* C34H30N4S2 [P-1], at 2 GPa: r2SCAN+D3(BJ) volume per atom 8.5 Å³/atom; vs measured: C34H30N4S2 (P-1) at ambient pressure: volume = 10.35 Å³/atom (293 K, diffraction)
* Sn2Pb3Se3Te2 [R-3m, #166]: DFT-PBEsol volume per atom 29.4 Å³/atom